Calculated properties

- D03 Fe3Co in Fm-3m, (110) surface, 6.0 Å film: PET-OMat-S (machine-learned potential) surface energy γ 2.46 J/m^2
- Li4GeO4 in Cmcm: DFT (PBEsol) formation energy from the elements -2.05 eV/atom
- antifluorite Mg2Sn in Fm-3m: DFT (PBE) unit-cell edge length a 6.810 Å, D_calc 3.518 g cm⁻³, nearest-neighbor distance averaged over all atoms 2.949 Å, minimum nearest-neighbour distance 2.949 Å; vs experiment: a = 6.759 Å (diffraction), density = 3.59 g/cm³ (300 K, X-ray)
- HfTiN2 in Pmmn: r2SCAN+D3(BJ)-ATM (remark: without LO-TO splitting) highest phonon wavenumber at q = 0 (without LO–TO splitting) 688 cm⁻¹
- L12 AlCu3: DFT (PBE) D_calc 7.187 g cm⁻³, nearest-neighbor distance averaged over all atoms 2.610 Å, unit-cell edge length a 3.691 Å, average distance between Cu and its 12 nearest neighbours 2.610 Å, average distance between Al and its 12 nearest neighbours 2.610 Å
- fluorite-type SrCl2 in Fm-3m, (111) surface, 4.0 Å film: PET-OMat-S (machine-learned potential) surface energy γ 0.18 J/m^2
- NaAg3F4 in Pm-3m: PBE+D3(BJ) (remark: doubtful: it includes the strain energy of another functional's geometry) enthalpy of mixing ΔH_mix from the Fm-3m end members AgF and NaF 18.49 meV per atom
- Ti3Nb3Al2C4 in P3m1, Hg_{Al} center (next to 6 Al and 6 Nb), doped with 12.5% mercury: DFT (PBEsol) unit-cell edge length a 3.099 Å, lattice constant c 18.67 Å, mean distance between the dopant and its 12 nearest neighbours 3.010 Å, ΔV/V (per-atom volumes) 0.803 %
- rock-salt cadmium monoxide, (001)-oriented surface, slab thickness = 11.8 Å: DFT (PBEsol) theoretical energy band gap 0.00 eV; vs experiment: bulk CdO (Fm-3m): band gap = 0.84 eV (100 K, thermoreflectance)
- Ba2TiMnSb4 in I-4m2, (100)-oriented surface, slab thickness = 11.1 Å: DFT (PBE) (remark: doubtful) surface energy γ 0.69 J/m^2
- ZrSnS4 in P2/m, freestanding sheet, 5-layer: B3LYP conduction band minimum below the vacuum level 6.02 eV
- CdMgAlGa3O8 in R3m: DFT-LDA (remark: doubtful) hole effective mass (harmonic mean over directions) 1.168 m_e
- TaV2Nb3N6 in P-62m, (10-10) surface, 4.3 Å film: DFT (PBE) electron work function 3.78 eV
- rutile tin(IV) oxide: SevenNet-0+D3(BJ) (machine-learned potential) formation energy from the elements -1.80 eV/atom; vs experiment: formation enthalpy = -580.7 kJ/mol (tetragonal, 298 K)
- tantalum trialuminide, (100) slab, thickness ~8 Å, Pd replacing the outermost Al atoms: PBEsol+SOC electron work function 4.64 eV
- TaW, (100) slab, thickness ~8 Å, V replacing the outermost Ta atoms: DFT (PBEsol) electron work function 3.15 eV